First-principles data

DFT-PBEsol run on Os6GeAs (No. 166) finished: DOS near E_F (about ±0.2 eV) = 0.881 states/eV per atom
DFT-r2SCAN run on Co2GeSi (P21), -0.8% biaxial strain in the (100) plane finished: calculated bandgap energy = 0.00 eV
PET-OMat-S (machine-learned potential) run on Mg2ZrSnS6 (No. 146) finished: C44 = 24.33 GPa, VRH Poisson's ratio = 0.330, longitudinal acoustic velocity (polycrystalline average) = 5.422 km s⁻¹, transverse wave speed c_T in a polycrystalline solid = 2.732 km s⁻¹, Debye temperature derived from elastic moduli = 327.6 K
DFT-PBE run on TaNbSe5 (No. 38), external pressure of 1.5 GPa finished: mean atomic volume = 28.5 Å³ per atom
rVV10 run on SbB3N4 (No. 44), external pressure of 3 GPa finished: mean atomic volume = 12.5 Å³ per atom
DFT-r2SCAN run on TiRuO3 (No. 148) finished: energy relative to the R3c phase = 107.0 meV atom⁻¹
PET-OMat-S (machine-learned potential) run on CaO2 (No. 139) finished: mean atomic volume = 12.8 Å³ per atom
DFT-PBE run on PdAuSn8 (No. 21) finished: mean atomic volume = 25.5 Å³ per atom
revPBE+D3(BJ) run on antifluorite Li2S (No. 225), +1.2% (110) biaxial strain finished: mean atomic volume = 14.1 Å³ per atom; vs measured: unstrained Li2S (Fm-3m): volume = 15.62 Å³/atom (diffraction)
DFT-r2SCAN run on Cu2ZnSnSe4 (No. 121) finished: mean atomic volume = 23.1 Å³ per atom; vs measured: volume = 22.93 Å³/atom (diffraction)
DFT-PBEsol run on HfNbN2 (P-6m2) finished: DOS near E_F (about ±0.2 eV) = 0.336 states/eV per atom, ⟨v_F⟩ = 4.708 10⁵ m/s
DFT-r2SCAN run on NbW2C3 (No. 194) finished: mean atomic volume = 12.4 Å³ per atom
DFT-r2SCAN run on ordered Ta0.5Nb0.5C (No. 123), uniaxial strain ε = -0.75% along [110] finished: minimum optical phonon frequency ω_min at the Γ point (imaginary modes negative) = 177.1 cm^-1
vdW-DF-cx run on TiZrBi2Br2, isolated sheet finished: calculated bandgap energy = 0.00 eV
DFT-PBEsol run on tetragonal Mn2Sb, uniaxial strain ε = +3% along [001] finished: total magnetic moment per atom = 0.00 μ_B/atom; vs measured: unstrained Mn2Sb (tetragonal, P4/nmm): saturation moment per atom = 0.627 μB
MACE-MPA-0 (machine-learned potential) run on InAlO3 (R3), +1.5% biaxial strain in the (0001) plane finished: E_strained − E_unstrained = 6.646 meV atom⁻¹, direction-averaged in-plane stress σ_ip (positive for tension) = 6.220 GPa